formula & symmetry & system & method & result & observed \\
\hline
Ru-Ni-Cu-Al compound Ru$_{2}$Ni$_{3}$CuAl$_{6}$ & #99 & neutral missing ruthenium atom (site 1 of 2), 48-atom simulation cell & r2SCAN+rVV10 & electronic density of states near the Fermi level (within about 0.4 eV) 0.370 states/eV per atom & - \\
lanthanum niobium oxide (LaNbO$_{4}$) & #88 & germanium substitutional on niobium, 1 out of 8 & r2SCAN & net magnetic moment of the simulation cell (spin only) 1 Bohr magnetons; maximum local spin moment 0.147 Bohr magnetons & - \\
tetradymite-type Sb2SeTe2 & R-3m & Al substituting for Sb, 25% Al & HSE06 & calculated largest gap near E$_{F}$ 0.803 eV; calculated occupied-unoccupied gap 0.803 eV & undoped Sb2SeTe2 (R-3m): band gap 0.34 eV (296 K, optical transmission) \\
Ti3Pt3Ge2Si & Imm2 & - & MACE-MPA-0 (machine-learned potential) & lowest ω$_{opt}$(Γ) (< 0 if imaginary) 93.13 cm^-1 & - \\